First-principles data

When hexagonal Ir2Cu3Al3 intermetallic (No. 187) is calculated with PET-OMAD-S (machine-learned potential), the Hill-averaged shear modulus GH is 40.01 GPa, the polycrystalline Young's modulus (Hill) is 110.9 GPa, the elastic tensor component C11 is 250.5 GPa, the elastic tensor component C12 is 174.2 GPa, the elastic tensor component C13 is 80.60 GPa and the elastic tensor component C33 is 288.8 GPa.
We ran LDA on orthorhombic Mg4SSeTe2 (No. 38) and found that its average volume per atom is 28.3 Å³ per atom.
We ran PET-MAD-S 1.6 (machine-learned potential) on tetragonal VGeSi (No. 107) and found that its E_f is -0.18 eV/atom.
When tetragonal calcium scandium niobium oxide (Ca2ScNbO6) (No. 123) is calculated with PBEsol (remark: doubtful), the electron band mass is 0.41 m0.
When orthorhombic TlInAsBr (No. 69) (biaxially strained by -2% in the (100) plane) is calculated with PET-OMat-S (machine-learned potential), the average volume per atom is 29.9 Å³ per atom.
We ran LAK on monoclinic niobium tungsten oxide (Nb3WO8) (No. 10) and found that its calculated band gap Eg is 0.00 eV.
We ran PBEsol on MoCo2 (Fd-3m) (-0.75% uniaxial strain along [001]) and found that its magnetic moment is 0.42 Bohr magnetons per atom.
We ran PBEsol on trigonal magnesium cadmium zinc oxide (MgCdZn2O4) (No. 156) (biaxially strained by -0.75% in the (0001) plane) and found that its average volume per atom is 12.8 Å³ per atom.
We ran SevenNet-0 (machine-learned potential) on rhombohedral hafnium vanadium nitride (Hf3V2N5) (No. 166) (biaxially strained by +1% in the (0001) plane) and found that its ΔE vs. the undeformed cell is 1.748 meV atom⁻¹ and its average of the two in-plane principal stresses (tension taken as positive) is 2.762 GPa.
When tetragonal ordered Zr0.5Ti0.5O2 (No. 119) is calculated with PBEsol, the lattice parameter a is 3.887 Å, the c-axis lattice parameter is 10.14 Å, the volumetric mass density is 4.400 g/cc and the mean nearest-neighbor separation is 1.980 Å. Experiment gives Zr0.5Ti0.5O2 (orthorhombic, Pbcn) a density of 5.15 g/cm³ (theoretical density from unit cell).
We ran PBE on hcp Tc (P63/mmc) (at 5 GPa) and found that its near-Fermi-level density of states (DOS, window half-width ≈ 0.2 eV) is 1.031 states/eV per atom and its average electron speed at the Fermi level is 5.242 10⁵ m/s.
We ran r2SCAN+SOC on elpasolite Cs2LiLaCl6 (Fm-3m) (at 1.5 GPa) and found that its average volume per atom is 29.1 Å³ per atom.
When cubic strontium zirconate (No. 221) (external pressure of 5 GPa) is calculated with PBE, the calculated band gap Eg is 3.39 eV.
We ran PET-OMat-S (machine-learned potential) on TiRe (Cmmm) and found that its average volume per atom is 15.3 Å³ per atom. In the lab, TiRe (Pm-3m) shows a volume of 14.95 Å³/atom (diffraction).
We ran LDA (VWN) on stishovite (SiO2) (P42/mnm) and found that its calculated band gap Eg is 5.01 eV. In the lab, it shows an optical gap of 8.75 eV (single crystal, 290 K, optical absorption threshold).
When monoclinic ordered Si0.25Ge0.75O2 (No. 5) is calculated with PBE, the electron band mass is 0.53 m0.
We ran r2SCAN on monoclinic Fe5Pt2Ni3 intermetallic (No. 10) (external pressure of 12 GPa) and found that its near-Fermi-level density of states (DOS, window half-width ≈ 0.2 eV) is 0.542 states/eV per atom, its spin polarization near EF is -48.30 % and its maximum local spin moment is 2.923 μ_B.
When CsInSe3 (P21/c) (on the lattice of CsInTe3) is calculated with PBEsol, the mean nearest-neighbor separation is 2.725 Å and the average distance from the Se site to its 2 nearest neighbors is 2.540 Å.
When orthorhombic NaGaSiO4 (No. 24) (external pressure of 3 GPa) is calculated with r2SCAN, the average volume per atom is 11.2 Å³ per atom.
When TiSiO4 (Cmmm) is calculated with HSEsol, the calculated Eg^dir is 2.538 eV.
We ran r2SCAN on hexagonal Cd2AsI (No. 187) (external pressure of 0.5 GPa) and found that its volume change is -1.131 %.
When trigonal tin platinum sulfide (SnPtS4) (No. 164) is calculated with WC, the mh* (harmonic average over directions) is 1.293 m0.
When orthorhombic tin monoxide (SnO) (No. 36) is calculated with LDA, the calculated band gap Eg is 1.25 eV. Measurements on SnO (P4/nmm) find a band gap of 0.7 eV.
When trigonal tungsten rhenium oxide (W2ReO9) (No. 164) (biaxially strained by +0.8% in the (0001) plane) is calculated with PBEsol, the strain perpendicular to the (0001) plane is -0.965 %.
When a sheet of Ga2TeSe (+4.5% uniaxial strain along a shortest lattice vector) is calculated with HSE06, the calculated Eg^dir is 1.752 eV.
When LiCl (Pm-3m) is calculated with SCAN, the total energy with respect to the NaCl-type structure is 296.6 meV atom⁻¹.
We ran PBE on Mo2Ga3 (P4/m) (on the lattice of Ta2Ga3) and found that its calculated band gap Eg is 0.00 eV.
When monoclinic Sn8S2Se5Te (No. 6) (at the lattice parameters of Ge8S2Se5Te) is calculated with rev-vdW-DF2, the mean nearest-neighbor separation is 2.707 Å and the average distance from the Sn site to the atoms in its nearest-neighbour shell is 2.733 Å.
When trigonal molybdenum vanadium carbide (MoVC) (No. 156) is calculated with PBEsol, the near-Fermi-level density of states (DOS, window half-width ≈ 0.2 eV) is 0.491 states/eV per atom and the average electron speed at the Fermi level is 4.570 10⁵ m/s.
We ran GFN1-xTB (tight binding) on Pb6SnSe7 (I4/mmm) (-1% uniaxial strain along [001]) and found that its average volume per atom is 25.2 Å³ per atom.
We ran PBE on rhombohedral titanium vanadium oxide (TiVO3) (No. 161) (biaxially strained by -0.8% in the (11-20) plane) and found that its average volume per atom is 10.5 Å³ per atom.
When rhombohedral iron hafnium titanium oxide (Fe2HfTiO6) (No. 146) (external pressure of 3 GPa) is calculated with LDA, the lattice parameter a is 4.812 Å, the c-axis lattice parameter is 14.05 Å, the volumetric mass density is 7.674 g/cc, the mean nearest-neighbor separation is 1.923 Å, the shortest center-to-vertex distance in the Hf coordination polyhedron is 2.002 Å and the d_max from Hf to its first coordination shell is 2.113 Å.